First-principles data

At the DFT-PBEsol level, Pd$_{4}$AgGaP (P4/mmm, #123) (remark: without LO-TO splitting) shows a highest phonon wavenumber at q = 0 (without LO–TO splitting) of 330 cm-1.

At the PET-MAD-S 1.6 (machine-learned potential) level, triclinic ordered CsNbTe0.5S0.5Se2 (P1) shows a K$_{0}$ of 17 GPa.

Measurements on unstrained CeO2 (Fm-3m) find a thermal conductivity of 11.5 W/(m K) (ceramic, 311 K, bulk density 6.20 g/cm3, not fully dense), a thermal conductivity of 12 W/(m K) (300 K, technical insulator ceramic, not fully dense) and a thermal conductivity of 14.1 W/(m K) (polycrystal, 95% dense, 295 K). At the DFT (r2SCAN) level, ceria (cerium dioxide) ([001] axis strained uniaxially by -0.75%) shows a lowest Γ-point phonon frequency excluding acoustic modes (imaginary reported as negative) of 273.9 cm-1, a Tr(κ$_{L}$)/3 at 300 K of 15.09 W/m-K, a phonon thermal conductivity perpendicular to the c-axis at 300 K of 14.98 W/m-K, a c-axis component of the lattice thermal conductivity tensor at 300 K of 15.33 W/m-K and a directionally averaged lattice thermal conductivity at 300 K without isotope scattering of 15.12 W/m-K.

At the DFT (r2SCAN) level, VAu (P4/nmm) (remark: doubtful) shows a lowest Γ-point phonon frequency excluding acoustic modes (imaginary reported as negative) of 102.6 cm-1.

According to PET-OMat-S (machine-learned potential), ordered TaAs$_{0.4}$P$_{0.6}$ (P$\bar{6}$m2, #187) has a V/N of 16.6 Å^3/atom.

At the vdW-DF-cx level, LaYCN$_{2}$O$_{2}$ (P3m1, #156) (under 20 GPa) shows a lowest Γ-point phonon frequency excluding acoustic modes (imaginary reported as negative) of 93.94 cm-1.

According to hybrid DFT (HSE06), HfTiRh$_{2}$As$_{2}$ (P$\bar{4}$m2, #115) has a volumetric mass density of 9.255 g/cm³, an average nearest-neighbor distance ⟨d$_{NN}$⟩ of 2.558 Å, an average nearest-neighbor distance around Ti (CN = 4) of 2.534 Å and an average nearest-neighbor distance around Hf (CN = 4) of 2.605 Å.

At the DFT-PBEsol level, KLi$_{2}$As (Pmmn, #59) shows a V/N of 22.8 Å^3/atom.

At the rev-vdW-DF2 level, Mg$_{2}$RhAl$_{3}$ (R$\bar{3}$m, #166) shows a calculated energy gap of 0.00 eV.

At the SevenNet-l3i5 (machine-learned potential) level, Zr$_{3}$N$_{2}$O$_{3}$ (Cmcm, #63) shows a V/N of 14.8 Å^3/atom.

At the M05 level, calcium gallate (P2$_{1}$/m, #11) shows a calculated E$_{g}$ (direct) of 6.037 eV.

At the PET-MAD-S 1.6 (machine-learned potential) level, Cu$_{2}$AlBSe$_{4}$ (I$\bar{4}$, #82) shows an elastic stiffness c44 of 49.31 GPa, a polycrystalline Poisson's ratio ν (Hill average) of 0.289, a polycrystalline longitudinal elastic wave velocity v$_{l}$ of 4.882 km s⁻¹, a transverse acoustic velocity v$_{T}$ in polycrystalline form of 2.660 km s⁻¹ and a θ$_{D}$ from elastic constants of 329.7 K.

According to optB88-vdW, LiCuAl2S4 (I-4) has a V/N of 19.2 Å^3/atom.

As measured, unstrained Mg2GeO4 (Fd-3m) has a volume of 10.01 Å³/atom (diffraction). According to vdW-DF2, magnesium orthogermanate (Fd$\bar{3}$m, #227) ([001] axis strained uniaxially by -1.5%) has a V/N of 10.6 Å^3/atom.

At the DFT (LDA) level, HfNb3Ga2N2 (P3m1) shows a density of states within about 0.2 eV of the Fermi energy of 0.534 states/eV per atom.

According to DFT-PBEsol, ordered Sr$_{0.5}$Ca$_{0.5}$N$_{6}$ (F222, #22) has a transverse acoustic velocity v$_{T}$ in polycrystalline form of 2.884 km s⁻¹ and a θ$_{D}$ from elastic constants of 399.7 K.